Computed values

MgRh2NiC in P4/mmm, tetragonal, -2.4% biaxial strain in the (110) plane | MACE-MPA-0 (machine-learned potential) | atomic volume: 12 Å³/atom
β-CoGa, +3% biaxial strain in the (111) plane | N12-SX | calculated VBM–CBM gap: 0.0 eV
Sn4Ge3Si3 in R3m | PET-OMAD-S (machine-learned potential) | ΔE_f: 0.1 eV per atom
Na3Ta2BiO9 in P-3m1, trigonal | HSE06 | calculated E_g^dir: 3.969 eV
Nd2AuZnSi2 in P-6m2 | SevenNet-0 (machine-learned potential) | C44: 23.38 GPa | Poisson's ratio ν_H in the Hill approximation: 0.372 | polycrystalline longitudinal sound velocity: 3.846 km/s | S-wave velocity of the polycrystalline material: 1.735 km/s | θ_D from elastic constants: 208.2 K
ordered Cs0.5Rb0.5LiS in P4mm, tetragonal | PBEsol (remark: without LO-TO splitting) | highest phonon wavenumber at q = 0 (without LO–TO splitting): 388 cm⁻¹
Ti3WAl2 in P4/mmm | r2SCAN | product of resistivity and electron mean free path along the c direction: 43.02 10⁻¹⁶ Ω m²
YScNi2Al4 in Amm2, orthorhombic | r2SCAN-L (remark: doubtful: it includes the strain energy of another functional's geometry) | ΔE_f: -0.7 eV per atom
ordered Rb0.5K0.5Sr0.75Ca0.25Bi in Fmm2, orthorhombic | optB88-vdW | m_e*: 0.15 mₑ
Zr8CoNi3 in P422, tetragonal | PBEsol | ΔE_f: -0.3 eV per atom
V2Ru3Ir3 in P-6m2, hexagonal | HSE12s | N(E) within ~0.2 eV of E_F: 0.789 states/eV per atom
CuAg2Al in I4/mmm | PET-MAD-S 1.6 (machine-learned potential) | ΔE_f: 0.0 eV per atom
Ga2AlN3 in P3m1, trigonal, at 20 GPa | r2SCAN | calculated E_g^dir: 3.360 eV [measured: Ga2AlN3 (alloy, P63mc): band gap 4.09 eV (film, photoluminescence peak)]
Hf4AlC2As in P-6m2 | PBEsol (remark: without LO-TO splitting) | highest phonon wavenumber at q = 0 (without LO–TO splitting): 588 cm⁻¹
In2SnSe in I-42d | HSE06 | ΔE_f: -0.3 eV per atom
TaCo2Ni in P4/mmm, tetragonal, on the lattice of TaRh2Ni | r2SCAN-L | N(E) within ~0.2 eV of E_F: 0.404 states/eV per atom | ⟨v_F⟩: 2.667 10⁵ m/s | spin polarization near the Fermi level: -84.33 % | largest on-site spin moment: 0.667 μ_B